Computed values

| crystal | space group | method | remark | result | experimental value |
|---|---|---|---|---|---|
| Pb2TeO5 | C2/c | r²SCAN | - | lattice thermal conductivity along a at 300 K by the Boltzmann equation in r2SCAN 1.25 W/(m K); lattice thermal conductivity along b at 300 K by the Boltzmann equation in r2SCAN 1.24 W/(m K); lattice thermal conductivity along c at 300 K by the Boltzmann equation in r2SCAN 1.89 W/(m K); free path beyond which half of the heat is carried at 300 K by the Boltzmann equation in r2SCAN 2.9 nm; mean lattice thermal conductivity with one isotope of each element at 300 K by the Boltzmann equation in r2SCAN 1.39 W/(m K); share of the heat-carrying phonons' scattering that is by four-phonon collisions at 300 K by the Boltzmann equation in r2SCAN 17.4 % | - |
| trimanganese tellurate (Mn3TeO6) | R-3, no. 148 | r²SCAN | without scattering by spins | lattice thermal conductivity along a at 300 K by the Boltzmann equation in r2SCAN 3.57 W/(m K); lattice thermal conductivity along b at 300 K by the Boltzmann equation in r2SCAN 3.57 W/(m K); lattice thermal conductivity along c at 300 K by the Boltzmann equation in r2SCAN 2.99 W/(m K); mean lattice thermal conductivity with one isotope of each element at 300 K by the Boltzmann equation in r2SCAN 3.38 W/(m K); lattice thermal conductivity in its best direction at 300 K by the Boltzmann equation in r2SCAN 3.57 W/(m K) | - |
| Mg2HgZnS4 | I-42m, no. 121 | r²SCAN+rVV10 | - | lattice thermal conductivity along a at 300 K by the Boltzmann equation in r2SCAN 4.03 W/(m K); lattice thermal conductivity along b at 300 K by the Boltzmann equation in r2SCAN 4.03 W/(m K); lattice thermal conductivity along c at 300 K by the Boltzmann equation in r2SCAN 2.80 W/(m K); free path beyond which half of the heat is carried at 300 K by the Boltzmann equation in r2SCAN 18.6 nm; mean lattice thermal conductivity with one isotope of each element at 300 K by the Boltzmann equation in r2SCAN 3.69 W/(m K); share of the heat-carrying phonons' scattering that is by four-phonon collisions at 300 K by the Boltzmann equation in r2SCAN 26.6 % | - |
| Li2BeSiO4 | C2221 | r²SCAN | - | lattice thermal conductivity along a at 300 K by the Boltzmann equation in r2SCAN 13.12 W/(m K); lattice thermal conductivity along b at 300 K by the Boltzmann equation in r2SCAN 14.14 W/(m K); lattice thermal conductivity along c at 300 K by the Boltzmann equation in r2SCAN 19.15 W/(m K); free path beyond which half of the heat is carried at 300 K by the Boltzmann equation in r2SCAN 79.0 nm; mean lattice thermal conductivity with one isotope of each element at 300 K by the Boltzmann equation in r2SCAN 15.60 W/(m K); share of the heat-carrying phonons' scattering that is by four-phonon collisions at 300 K by the Boltzmann equation in r2SCAN 5.0 % | - |
| pyrite-type SnO2 | Pa-3 | r²SCAN | - | lattice thermal conductivity along a at 300 K by the Boltzmann equation in r2SCAN 19.98 W/(m K); lattice thermal conductivity along b at 300 K by the Boltzmann equation in r2SCAN 19.98 W/(m K); lattice thermal conductivity along c at 300 K by the Boltzmann equation in r2SCAN 19.98 W/(m K); free path beyond which half of the heat is carried at 300 K by the Boltzmann equation in r2SCAN 47.4 nm; mean lattice thermal conductivity with one isotope of each element at 300 K by the Boltzmann equation in r2SCAN 20.66 W/(m K); share of the heat-carrying phonons' scattering that is by four-phonon collisions at 300 K by the Boltzmann equation in r2SCAN 2.0 % | SnO2 (rutile, P42/mnm): thermal conductivity 55 W/(m K) (in the basal plane); SnO2 (tetragonal, P42/mnm): thermal conductivity 51.4 W/(m K) (single crystal, along c, 298 K, laser flash) |
| Sc3AlN2 | P6_3/mmc, no. 194 | r²SCAN | without scattering by electrons; metallic, and in good metals electrons carry most of the heat; the lattice part leaves out scattering by electrons, so may be too high | lattice thermal conductivity along a at 300 K by the Boltzmann equation in r2SCAN 11.76 W/(m K); lattice thermal conductivity along b at 300 K by the Boltzmann equation in r2SCAN 11.76 W/(m K); lattice thermal conductivity along c at 300 K by the Boltzmann equation in r2SCAN 7.03 W/(m K); mean lattice thermal conductivity with one isotope of each element at 300 K by the Boltzmann equation in r2SCAN 10.18 W/(m K); lattice thermal conductivity in its best direction at 300 K by the Boltzmann equation in r2SCAN 11.76 W/(m K) | - |
| Lu4Zr3O12 | P-1, no. 2 | r²SCAN | - | lattice thermal conductivity along a at 300 K by the Boltzmann equation in r2SCAN 4.68 W/(m K); lattice thermal conductivity along b at 300 K by the Boltzmann equation in r2SCAN 5.43 W/(m K); lattice thermal conductivity along c at 300 K by the Boltzmann equation in r2SCAN 4.35 W/(m K); free path beyond which half of the heat is carried at 300 K by the Boltzmann equation in r2SCAN 53.6 nm; mean lattice thermal conductivity with one isotope of each element at 300 K by the Boltzmann equation in r2SCAN 4.92 W/(m K); share of the heat-carrying phonons' scattering that is by four-phonon collisions at 300 K by the Boltzmann equation in r2SCAN 8.0 % | - |
| Al2GeTe | I-42d, no. 122 | r²SCAN+rVV10 | - | lattice thermal conductivity along a at 300 K by the Boltzmann equation in r2SCAN 23.39 W/(m K); lattice thermal conductivity along b at 300 K by the Boltzmann equation in r2SCAN 23.39 W/(m K); lattice thermal conductivity along c at 300 K by the Boltzmann equation in r2SCAN 21.50 W/(m K); free path beyond which half of the heat is carried at 300 K by the Boltzmann equation in r2SCAN 346.6 nm; mean lattice thermal conductivity with one isotope of each element at 300 K by the Boltzmann equation in r2SCAN 24.00 W/(m K); share of the heat-carrying phonons' scattering that is by four-phonon collisions at 300 K by the Boltzmann equation in r2SCAN 9.4 % | - |
| SrPb2O3 | Pnma, no. 62 | r²SCAN+rVV10 | - | lattice thermal conductivity along a at 300 K by the Boltzmann equation in r2SCAN 6.28 W/(m K); lattice thermal conductivity along b at 300 K by the Boltzmann equation in r2SCAN 1.09 W/(m K); lattice thermal conductivity along c at 300 K by the Boltzmann equation in r2SCAN 3.07 W/(m K); free path beyond which half of the heat is carried at 300 K by the Boltzmann equation in r2SCAN 44.4 nm; mean lattice thermal conductivity with one isotope of each element at 300 K by the Boltzmann equation in r2SCAN 3.50 W/(m K); share of the heat-carrying phonons' scattering that is by four-phonon collisions at 300 K by the Boltzmann equation in r2SCAN 8.2 % | - |
| melilite-type Ho2Be2SiO7 | - | r²SCAN | - | lattice thermal conductivity along a at 300 K by the Boltzmann equation in r2SCAN 6.81 W/(m K); lattice thermal conductivity along b at 300 K by the Boltzmann equation in r2SCAN 6.81 W/(m K); lattice thermal conductivity along c at 300 K by the Boltzmann equation in r2SCAN 8.83 W/(m K); free path beyond which half of the heat is carried at 300 K by the Boltzmann equation in r2SCAN 100.8 nm; mean lattice thermal conductivity with one isotope of each element at 300 K by the Boltzmann equation in r2SCAN 7.50 W/(m K); share of the heat-carrying phonons' scattering that is by four-phonon collisions at 300 K by the Boltzmann equation in r2SCAN 7.5 % | - |
| strontium zirconium trioxide (SrZrO3) | Pnma, no. 62 | r²SCAN | - | lattice thermal conductivity along a at 300 K by the Boltzmann equation in r2SCAN 3.72 W/(m K); lattice thermal conductivity along b at 300 K by the Boltzmann equation in r2SCAN 3.90 W/(m K); lattice thermal conductivity along c at 300 K by the Boltzmann equation in r2SCAN 3.67 W/(m K); free path beyond which half of the heat is carried at 300 K by the Boltzmann equation in r2SCAN 18.4 nm; mean lattice thermal conductivity with one isotope of each element at 300 K by the Boltzmann equation in r2SCAN 3.79 W/(m K); share of the heat-carrying phonons' scattering that is by four-phonon collisions at 300 K by the Boltzmann equation in r2SCAN 11.0 % | thermal conductivity 0.0226 W/(cm K) (ceramic, 298.2 K, 88% dense) |
| Ca5VN5 | Pbcm, no. 57 | r²SCAN | - | lattice thermal conductivity along a at 300 K by the Boltzmann equation in r2SCAN 4.05 W/(m K); lattice thermal conductivity along b at 300 K by the Boltzmann equation in r2SCAN 4.17 W/(m K); lattice thermal conductivity along c at 300 K by the Boltzmann equation in r2SCAN 4.73 W/(m K); free path beyond which half of the heat is carried at 300 K by the Boltzmann equation in r2SCAN 34.0 nm; mean lattice thermal conductivity with one isotope of each element at 300 K by the Boltzmann equation in r2SCAN 4.37 W/(m K); share of the heat-carrying phonons' scattering that is by four-phonon collisions at 300 K by the Boltzmann equation in r2SCAN 4.6 % | - |
| Y2O2Se | P-3m1 | r²SCAN | - | lattice thermal conductivity along a at 300 K by the Boltzmann equation in r2SCAN 15.76 W/(m K); lattice thermal conductivity along b at 300 K by the Boltzmann equation in r2SCAN 15.76 W/(m K); lattice thermal conductivity along c at 300 K by the Boltzmann equation in r2SCAN 13.60 W/(m K); free path beyond which half of the heat is carried at 300 K by the Boltzmann equation in r2SCAN 39.1 nm; mean lattice thermal conductivity with one isotope of each element at 300 K by the Boltzmann equation in r2SCAN 15.68 W/(m K); share of the heat-carrying phonons' scattering that is by four-phonon collisions at 300 K by the Boltzmann equation in r2SCAN 4.8 % | - |
| Li4BaP2 | R-3m, no. 166 | r²SCAN | - | lattice thermal conductivity along a at 300 K by the Boltzmann equation in r2SCAN 3.39 W/(m K); lattice thermal conductivity along b at 300 K by the Boltzmann equation in r2SCAN 3.39 W/(m K); lattice thermal conductivity along c at 300 K by the Boltzmann equation in r2SCAN 2.62 W/(m K); free path beyond which half of the heat is carried at 300 K by the Boltzmann equation in r2SCAN 26.6 nm; mean lattice thermal conductivity with one isotope of each element at 300 K by the Boltzmann equation in r2SCAN 3.18 W/(m K); share of the heat-carrying phonons' scattering that is by four-phonon collisions at 300 K by the Boltzmann equation in r2SCAN 6.9 % | - |
| MgZn3O4 | Cm, no. 8 | r²SCAN | - | lattice thermal conductivity along a at 300 K by the Boltzmann equation in r2SCAN 26.64 W/(m K); lattice thermal conductivity along b at 300 K by the Boltzmann equation in r2SCAN 31.94 W/(m K); lattice thermal conductivity along c at 300 K by the Boltzmann equation in r2SCAN 26.33 W/(m K); free path beyond which half of the heat is carried at 300 K by the Boltzmann equation in r2SCAN 117.6 nm; mean lattice thermal conductivity with one isotope of each element at 300 K by the Boltzmann equation in r2SCAN 30.52 W/(m K); share of the heat-carrying phonons' scattering that is by four-phonon collisions at 300 K by the Boltzmann equation in r2SCAN 8.0 % | - |
| PtGeTe | P213 | r²SCAN+rVV10 | - | lattice thermal conductivity along a at 300 K by the Boltzmann equation in r2SCAN 16.50 W/(m K); lattice thermal conductivity along b at 300 K by the Boltzmann equation in r2SCAN 16.50 W/(m K); lattice thermal conductivity along c at 300 K by the Boltzmann equation in r2SCAN 16.50 W/(m K); free path beyond which half of the heat is carried at 300 K by the Boltzmann equation in r2SCAN 108.1 nm; mean lattice thermal conductivity with one isotope of each element at 300 K by the Boltzmann equation in r2SCAN 16.95 W/(m K); share of the heat-carrying phonons' scattering that is by four-phonon collisions at 300 K by the Boltzmann equation in r2SCAN 2.6 % | - |
| ZnInAsTe | R3m, no. 160 | r²SCAN+rVV10 | - | lattice thermal conductivity along a at 300 K by the Boltzmann equation in r2SCAN 13.14 W/(m K); lattice thermal conductivity along b at 300 K by the Boltzmann equation in r2SCAN 13.14 W/(m K); lattice thermal conductivity along c at 300 K by the Boltzmann equation in r2SCAN 10.56 W/(m K); free path beyond which half of the heat is carried at 300 K by the Boltzmann equation in r2SCAN 201.3 nm; mean lattice thermal conductivity with one isotope of each element at 300 K by the Boltzmann equation in r2SCAN 12.47 W/(m K); share of the heat-carrying phonons' scattering that is by four-phonon collisions at 300 K by the Boltzmann equation in r2SCAN 15.0 % | - |
| ilmenite-type magnesium metastannate | R-3, no. 148 | r²SCAN | - | lattice thermal conductivity along a at 300 K by the Boltzmann equation in r2SCAN 14.02 W/(m K); lattice thermal conductivity along b at 300 K by the Boltzmann equation in r2SCAN 14.02 W/(m K); lattice thermal conductivity along c at 300 K by the Boltzmann equation in r2SCAN 13.07 W/(m K); free path beyond which half of the heat is carried at 300 K by the Boltzmann equation in r2SCAN 93.8 nm; mean lattice thermal conductivity with one isotope of each element at 300 K by the Boltzmann equation in r2SCAN 14.03 W/(m K); share of the heat-carrying phonons' scattering that is by four-phonon collisions at 300 K by the Boltzmann equation in r2SCAN 3.7 % | MgSnO3 (phase not stated): thermal conductivity 0.0761 W/(cm K), or 7.61 W/(m K) (317.3 K, bulk density 5.18 g/cm3, water absorption 0.26%), thermal conductivity 0.0808 W/(cm K) (321.7 K, bulk density 5.18 g/cm3, water absorption 0.26%) |
| dialuminum tritelluride (Al2Te3) | Cc, no. 9 | r²SCAN+rVV10 | - | lattice thermal conductivity along a at 300 K by the Boltzmann equation in r2SCAN 3.02 W/(m K); lattice thermal conductivity along b at 300 K by the Boltzmann equation in r2SCAN 2.67 W/(m K); lattice thermal conductivity along c at 300 K by the Boltzmann equation in r2SCAN 4.11 W/(m K); free path beyond which half of the heat is carried at 300 K by the Boltzmann equation in r2SCAN 66.1 nm; mean lattice thermal conductivity with one isotope of each element at 300 K by the Boltzmann equation in r2SCAN 3.30 W/(m K); share of the heat-carrying phonons' scattering that is by four-phonon collisions at 300 K by the Boltzmann equation in r2SCAN 11.5 % | - |
| InSiSe3 | P-31m | r²SCAN+rVV10 | - | lattice thermal conductivity along a at 300 K by the Boltzmann equation in r2SCAN 4.24 W/(m K); lattice thermal conductivity along b at 300 K by the Boltzmann equation in r2SCAN 4.24 W/(m K); lattice thermal conductivity along c at 300 K by the Boltzmann equation in r2SCAN 1.51 W/(m K); free path beyond which half of the heat is carried at 300 K by the Boltzmann equation in r2SCAN 54.5 nm; mean lattice thermal conductivity with one isotope of each element at 300 K by the Boltzmann equation in r2SCAN 3.37 W/(m K); share of the heat-carrying phonons' scattering that is by four-phonon collisions at 300 K by the Boltzmann equation in r2SCAN 5.7 % | - |
| RbSmS2 | R-3m, no. 166 | r²SCAN | - | lattice thermal conductivity along a at 300 K by the Boltzmann equation in r2SCAN 4.26 W/(m K); lattice thermal conductivity along b at 300 K by the Boltzmann equation in r2SCAN 4.26 W/(m K); lattice thermal conductivity along c at 300 K by the Boltzmann equation in r2SCAN 2.34 W/(m K); free path beyond which half of the heat is carried at 300 K by the Boltzmann equation in r2SCAN 25.1 nm; mean lattice thermal conductivity with one isotope of each element at 300 K by the Boltzmann equation in r2SCAN 3.69 W/(m K); share of the heat-carrying phonons' scattering that is by four-phonon collisions at 300 K by the Boltzmann equation in r2SCAN 10.7 % | - |
| ThB2O5 | C2/c, no. 15 | r²SCAN | - | lattice thermal conductivity along a at 300 K by the Boltzmann equation in r2SCAN 2.85 W/(m K); lattice thermal conductivity along b at 300 K by the Boltzmann equation in r2SCAN 2.12 W/(m K); lattice thermal conductivity along c at 300 K by the Boltzmann equation in r2SCAN 1.88 W/(m K); free path beyond which half of the heat is carried at 300 K by the Boltzmann equation in r2SCAN 14.7 nm; mean lattice thermal conductivity with one isotope of each element at 300 K by the Boltzmann equation in r2SCAN 2.32 W/(m K); share of the heat-carrying phonons' scattering that is by four-phonon collisions at 300 K by the Boltzmann equation in r2SCAN 26.8 % | - |
| Ca2La2MgTi3O12 | P1, no. 1 | r²SCAN | - | lattice thermal conductivity along a at 300 K by the Boltzmann equation in r2SCAN 2.64 W/(m K); lattice thermal conductivity along b at 300 K by the Boltzmann equation in r2SCAN 2.44 W/(m K); lattice thermal conductivity along c at 300 K by the Boltzmann equation in r2SCAN 2.34 W/(m K); free path beyond which half of the heat is carried at 300 K by the Boltzmann equation in r2SCAN 14.0 nm; mean lattice thermal conductivity with one isotope of each element at 300 K by the Boltzmann equation in r2SCAN 2.48 W/(m K); share of the heat-carrying phonons' scattering that is by four-phonon collisions at 300 K by the Boltzmann equation in r2SCAN 9.1 % | - |
| witherite (barium carbonate) | - | r²SCAN | - | lattice thermal conductivity along a at 300 K by the Boltzmann equation in r2SCAN 2.38 W/(m K); lattice thermal conductivity along b at 300 K by the Boltzmann equation in r2SCAN 2.64 W/(m K); lattice thermal conductivity along c at 300 K by the Boltzmann equation in r2SCAN 2.61 W/(m K); free path beyond which half of the heat is carried at 300 K by the Boltzmann equation in r2SCAN 13.0 nm; mean lattice thermal conductivity with one isotope of each element at 300 K by the Boltzmann equation in r2SCAN 2.56 W/(m K); share of the heat-carrying phonons' scattering that is by four-phonon collisions at 300 K by the Boltzmann equation in r2SCAN 18.5 % | thermal conductivity 2.3 W/(m K) (polycrystal, 99% dense, 308 K, steady state) |
| BaTe2O6 | Cmcm, no. 63 | r²SCAN | - | lattice thermal conductivity along a at 300 K by the Boltzmann equation in r2SCAN 2.57 W/(m K); lattice thermal conductivity along b at 300 K by the Boltzmann equation in r2SCAN 0.71 W/(m K); lattice thermal conductivity along c at 300 K by the Boltzmann equation in r2SCAN 2.16 W/(m K); free path beyond which half of the heat is carried at 300 K by the Boltzmann equation in r2SCAN 2.8 nm; mean lattice thermal conductivity with one isotope of each element at 300 K by the Boltzmann equation in r2SCAN 1.82 W/(m K); share of the heat-carrying phonons' scattering that is by four-phonon collisions at 300 K by the Boltzmann equation in r2SCAN 14.5 % | - |
| Ag2InGaO4 | P-3m1, no. 164 | r²SCAN | - | lattice thermal conductivity along a at 300 K by the Boltzmann equation in r2SCAN 11.18 W/(m K); lattice thermal conductivity along b at 300 K by the Boltzmann equation in r2SCAN 11.18 W/(m K); lattice thermal conductivity along c at 300 K by the Boltzmann equation in r2SCAN 17.79 W/(m K); free path beyond which half of the heat is carried at 300 K by the Boltzmann equation in r2SCAN 45.3 nm; mean lattice thermal conductivity with one isotope of each element at 300 K by the Boltzmann equation in r2SCAN 13.49 W/(m K); share of the heat-carrying phonons' scattering that is by four-phonon collisions at 300 K by the Boltzmann equation in r2SCAN 13.8 % | - |
| CsTlO2 | P6_3/mmc, no. 194 | r²SCAN | - | lattice thermal conductivity along a at 300 K by the Boltzmann equation in r2SCAN 3.49 W/(m K); lattice thermal conductivity along b at 300 K by the Boltzmann equation in r2SCAN 3.49 W/(m K); lattice thermal conductivity along c at 300 K by the Boltzmann equation in r2SCAN 2.20 W/(m K); free path beyond which half of the heat is carried at 300 K by the Boltzmann equation in r2SCAN 7.6 nm; mean lattice thermal conductivity with one isotope of each element at 300 K by the Boltzmann equation in r2SCAN 3.06 W/(m K); share of the heat-carrying phonons' scattering that is by four-phonon collisions at 300 K by the Boltzmann equation in r2SCAN 7.9 % | - |
| SrGeTeO6 | P312, no. 149 | r²SCAN | - | lattice thermal conductivity along a at 300 K by the Boltzmann equation in r2SCAN 12.37 W/(m K); lattice thermal conductivity along b at 300 K by the Boltzmann equation in r2SCAN 12.37 W/(m K); lattice thermal conductivity along c at 300 K by the Boltzmann equation in r2SCAN 5.71 W/(m K); free path beyond which half of the heat is carried at 300 K by the Boltzmann equation in r2SCAN 34.8 nm; mean lattice thermal conductivity with one isotope of each element at 300 K by the Boltzmann equation in r2SCAN 10.33 W/(m K); share of the heat-carrying phonons' scattering that is by four-phonon collisions at 300 K by the Boltzmann equation in r2SCAN 4.6 % | - |
| BaTeS3 | Pnma | r²SCAN+rVV10 | - | lattice thermal conductivity along a at 300 K by the Boltzmann equation in r2SCAN 0.81 W/(m K); lattice thermal conductivity along b at 300 K by the Boltzmann equation in r2SCAN 0.73 W/(m K); lattice thermal conductivity along c at 300 K by the Boltzmann equation in r2SCAN 0.72 W/(m K); free path beyond which half of the heat is carried at 300 K by the Boltzmann equation in r2SCAN 8.5 nm; mean lattice thermal conductivity with one isotope of each element at 300 K by the Boltzmann equation in r2SCAN 0.76 W/(m K); share of the heat-carrying phonons' scattering that is by four-phonon collisions at 300 K by the Boltzmann equation in r2SCAN 15.6 % | - |
| CuInSeS | I2_12_12_1, no. 24 | r²SCAN+rVV10 | - | lattice thermal conductivity along a at 300 K by the Boltzmann equation in r2SCAN 7.03 W/(m K); lattice thermal conductivity along b at 300 K by the Boltzmann equation in r2SCAN 6.86 W/(m K); lattice thermal conductivity along c at 300 K by the Boltzmann equation in r2SCAN 6.46 W/(m K); free path beyond which half of the heat is carried at 300 K by the Boltzmann equation in r2SCAN 199.5 nm; mean lattice thermal conductivity with one isotope of each element at 300 K by the Boltzmann equation in r2SCAN 6.83 W/(m K); share of the heat-carrying phonons' scattering that is by four-phonon collisions in r2SCAN with dispersion forces at 300 K 18.7 % | - |
| CaGeO3 perovskite | Pnma | r²SCAN | - | lattice thermal conductivity along a at 300 K by the Boltzmann equation in r2SCAN 8.83 W/(m K); lattice thermal conductivity along b at 300 K by the Boltzmann equation in r2SCAN 9.29 W/(m K); lattice thermal conductivity along c at 300 K by the Boltzmann equation in r2SCAN 8.39 W/(m K); free path beyond which half of the heat is carried at 300 K by the Boltzmann equation in r2SCAN 31.6 nm; mean lattice thermal conductivity with one isotope of each element at 300 K by the Boltzmann equation in r2SCAN 8.94 W/(m K); share of the heat-carrying phonons' scattering that is by four-phonon collisions at 300 K by the Boltzmann equation in r2SCAN 6.5 % | - |
| WTeSe | P-3m1, no. 164 | r²SCAN+rVV10 | - | lattice thermal conductivity along a at 300 K by the Boltzmann equation in r2SCAN 32.11 W/(m K); lattice thermal conductivity along b at 300 K by the Boltzmann equation in r2SCAN 32.11 W/(m K); lattice thermal conductivity along c at 300 K by the Boltzmann equation in r2SCAN 1.05 W/(m K); free path beyond which half of the heat is carried at 300 K by the Boltzmann equation in r2SCAN 119.6 nm; mean lattice thermal conductivity with one isotope of each element at 300 K by the Boltzmann equation in r2SCAN 22.60 W/(m K); share of the heat-carrying phonons' scattering that is by four-phonon collisions at 300 K by the Boltzmann equation in r2SCAN 2.6 % | - |